DFT results

ordered Hf0.5Zr0.5N (P-6m2, #187), C_N defect, 25% C doping / DFT-r2SCAN / electronic density of states near the Fermi level (within about 0.4 eV): 0.242 states/eV per atom
SrAg2AlSb (I4mm, #107), La_Sr defect, 1 out of 5 / DFT (LDA) / ΔE_sub: -0.41 eV
gamma-germanium(IV) nitride / HSE06+D3(BJ) / computed widest band gap in the vicinity of the Fermi level: 3.420 eV / computed energy gap between occupied and unoccupied states: 3.420 eV
ordered Sn0.5Ge0.5Sb2Te2Se2, two-dimensional (2D) nanosheet / DFT-PBEsol / enthalpy of mixing from the two-dimensional end members SnGeSb4Te8 and SnGeSb4Se8 of the same structure type: 16.09 meV atom⁻¹
L10 PtFe (P4/mmm) / DFT-PBEsol (remark: not the ground state) / electronic density of states near the Fermi level (within about 0.4 eV): 1.180 states/eV per atom / maximum local spin moment: 2.817 Bohr magnetons [experimental value: ordered moment = 2.8 μB (for Fe, by neutron diffraction, on a bulk sample)]
CdZn5S5Se (P3m1), neutral S vacancy (site 5 of 5), 36-atom cell, from the pure elements / vdW-DF-C09 (remark: doubtful: it includes the strain energy of another functional's geometry) / defect formation enthalpy ΔH_f: 3.04 eV
ordered W0.25Mo0.75 (P4/mmm, #123), with +1.5% equibiaxial strain applied parallel to (001) / DFT-PBEsol / electronic density of states near the Fermi level (within about 0.4 eV): 0.601 states/eV per atom
monoclinic CDP (P21/m, #11) / MACE-MPA-0 (machine-learned potential) / average volume per atom: 15.4 A^3/atom [experimental value: volume = 14.67 Å³/atom (diffraction)]
ordered AlP0.25As0.25Sb0.5(010) (Cm, #8), slab thickness = 4.1 Å / DFT-PBEsol / surface energy γ: 0.55 J/m²
Fe3Co(100) (Pmma, #51), slab thickness = 4.0 Å / DFT (LDA) / electronic density of states near the Fermi level (within about 0.2 eV): 1.099 states/eV per atom / spin polarisation in the vicinity of the Fermi level: -49.17 % / maximum local spin moment: 2.762 Bohr magnetons
In2GaP2As (Imm2), (010) surface, 8.3 Å film / PBEsol+D3 (remark: doubtful: it includes the strain energy of another functional's geometry) / surface energy γ: 0.81 J/m²
CdCl2 (cadmium(II) chloride) (R-3m, #166), two-dimensional (2D) nanosheet, N = 2 layers / revPBE+D3(BJ) / EA: 4.17 eV